Simulation summary

crystal	symmetry	case	measured	theory	result
Os2B3	P63/mmc	-	-	r²SCAN	phonon-limited basal-plane resistivity at 300 K 7.904 μΩ·cm; ρc (phonon-limited, 300 K) 19.49 μΩ·cm; λep 0.229; electron mean free path at 300 K 17.65 nm
ordered Mg₀.₂₅Zn₀.₇₅Te	P-43m	(110) in-plane biaxial strain of +3%, no out-of-plane cell relaxation	unstrained Mg0.25Zn0.75Te (alloy, F-43m): band gap 2.4 eV (UV-vis-NIR transmittance)	GW (G₀W₀@PBE)	calculated band-gap energy 1.82 eV
VSe	P-6m2	-	-	r²SCAN	lowest q = 0 optical phonon frequency ν_opt (minus sign if imaginary) 292.1 cm-1
ordered In₀.₇₅Al₀.₂₅Sb₀.₂₅As₀.₇₅	Cm	-	-	optPBE-vdW	formation energy per atom -0.24 eV/atom